Calculated properties

formula	symmetry	system	theory	remark	result	observed
Ag1 Hf1 In1 S4	Imma, No. 74	Ge-on-In substitution (Ge_In), 1/4 substitution	DFT-r2SCAN	-	substitution energy 1.66 eV	-
ordered BaSi1.5Ge0.5	Imm2, No. 44	-	DFT (LDA)	-	density of states within about 0.4 eV of the Fermi level 0.521 states/eV per atom	-
alpha-PbCl2-type manganese(II) fluoride	-	(001) slab, film 3.4 angstroms in thickness	r2SCAN+rVV10	not the ground state	electron affinity 3.04 eV	-
dinickel germanide (Ni2Ge)	P63/mmc, No. 194	Cr-on-Ge substitution (Cr_Ge), Cr doping level: 25%	DFT-r2SCAN	-	density of states within about 0.4 eV of the Fermi level 0.674 states/eV per atom; spin polarisation near the Fermi level 4.35 %; net spin moment of the cell 4.049 μB; largest spin moment on one atom 2.799 μB	-
Ga1 Ru5 Ti4	P4/mmm, No. 123	Si-on-Ga substitution (Si_Ga), 1/4 substitution	DFT-r2SCAN	-	substitution energy -0.55 eV	-
Al1 Ba1 Sr1 Zn1	R3m, No. 160	(11-20) slab, film 6.7 angstroms in thickness	MACE-MPA-0 (machine-learned potential)	-	surface energy 0.48 J/m²	-
ordered InP0.875As0.125	Amm2, No. 38	-	DD-r2SCANH	-	calculated widest gap near the Fermi level 1.135 eV; calculated gap between filled and empty levels 1.135 eV	-
Bi1 K2 S4 Y1	P2/m, No. 10	-	DFT-r2SCAN	-	lattice constant a 7.112 Å; lattice constant b 4.081 Å; lattice constant c 7.694 Å	-
wurtz-stannite MgCu2SiS4	-	Sb-on-Si substitution (Sb_Si), 1/4 substitution	GW (G₀W₀@r2SCAN)	-	calculated widest gap near the Fermi level 1.095 eV; calculated gap between filled and empty levels 0.740 eV	undoped MgCu2SiS4 (Pmn21): band gap 3.2 eV (powder, UV/Vis/NIR diffuse reflectance)
Y5Ru2Au	Fmmm	Pd substituting for Au, 1 in 4	DFT-HSE06	-	density of states within about 0.4 eV of the Fermi level 0.629 states/eV per atom	-
Ge2 Nb1 Si2 W1	C2/m, No. 12	(100) slab, film 4.1 angstroms in thickness	optB88-vdW	doubtful: it includes the strain energy of another functional's geometry	surface energy 1.50 J/m²	-
Ag5 Cu2	R-3m, No. 166	In-on-Ag substitution (In_Ag) (site 1 of 3), 1/20 substitution	r2SCAN+D3(BJ)	doubtful	density of states within about 0.4 eV of the Fermi level 0.244 states/eV per atom	-
Ag1 Au3 Ga4 Sr2	P-4m2, No. 115	neutral Au vacancy (V_Au) (5-fold site), 30-atom simulation cell	DFT-HSE06	-	density of states within about 0.4 eV of the Fermi level 0.385 states/eV per atom	-
Co2 Hf1 Ir2 Ti1 Zn2	P-4m2, No. 115	neutral Co vacancy (V_Co), 32-atom supercell, referenced to the pure elements	DFT-HSE06	doubtful: it includes the strain energy of another functional's geometry	formation energy 1.24 eV	-
Ag1 Co2 F8 Ni1	Cmmm, No. 65	(100) slab, film 9.9 angstroms in thickness	DFT-r2SCAN	not the ground state	magnetic moment 0.75 μB per atom	-
Cu2CdSiS2Te2	Fmm2	(110) surface, 11.5 Å film	DFT-PBEsol	-	ionization energy 5.27 eV	-